- Ba3O2S [P-3m1, No. 164]: r2SCAN dE_g/dP -27.1 meV/GPa, calculated slope of Eg versus the natural logarithm of volume 1.67 eV, calculated direct-gap volume deformation potential aV 1.93 eV, bulk modulus 61.4 GPa
- Y2CoAl8 [P4/mmm]: r2SCAN ρλ product along the least favorable axis 40.3 ×10⁻¹⁶ Ω m²
- VMnRu2 [P4/mmm]: r2SCAN shortest V–Ru bond length 2.56 Å, shortest Mn–Ru bond length 2.65 Å
- Ba2Pt4Ge3Bi [P-4m2]: r2SCAN number of 4p electrons per germanium atom in filled states 2.9, germanium 4p band centre (filled states only, Fermi level at zero) -3.51 eV, number of 6s electrons per bismuth atom in filled states 1.8, bismuth 6s band centre (filled states only, Fermi level at zero) -11.33 eV, number of 6p electrons per bismuth atom in filled states 3.4, bismuth 6p band centre (filled states only, Fermi level at zero) -3.49 eV
- ZnGe14Si17 [Pm, No. 6]: r2SCAN number of 3p electrons per silicon atom in filled states 2.8, silicon 3p band centre (filled states only, Fermi level at zero) -3.69 eV
- SrAg10Ga2 [Fmmm]: r2SCAN density of states at the Fermi level 0.29 per eV per atom
- NaBaP3O9 [P212121]: r2SCAN atomic volume 14.1 Å3/atom [experiment: volume 14.02 Å³/atom (diffraction)]
- Ni2MnF6 [P-31m, No. 162]: r2SCAN+U effective hole mass parallel to the ab plane 9.2 mₑ, effective hole mass along the crystallographic c axis 3.9 mₑ
- cubic spinel CdIn2O4: r2SCAN elastic constant C11 188 GPa, elastic constant C12 127 GPa, elastic constant C44 64.1 GPa
- Rb2NiHCl6 [C2/m, No. 12]: HSE06 calculated bandgap 2.04 eV
- KBiCl4 [C2/c, No. 15]: r2SCAN shifted to the HSE06 gap + SOC principal refractive index at 589 nm (33° from a) 1.91, nb(589 nm) 1.96, principal index of refraction at λ = 589 nm with vibration direction 54° from c 1.96
- Hf4AuSi4 [C2/m, No. 12]: r2SCAN bulk modulus 163 GPa
- PuMnGe [P63/mmc, No. 194]: r2SCAN real part of the relative permittivity at 633 nm 8.2, ε2 at 633 nm 19
- CaCuMg6O8 [P4/mmm]: r2SCAN+U atomic volume 9.9 Å3/atom
- TiTaNbRh [F-43m, No. 216]: r2SCAN mean Bader charge on titanium atoms 1.24 e, mean Bader charge on tantalum atoms 0.56 e, mean Bader charge on niobium atoms -0.09 e, mean Bader charge on rhodium atoms -1.70 e
- CrMnBeAl [F-43m]: HSE06 calculated bandgap 0.00 eV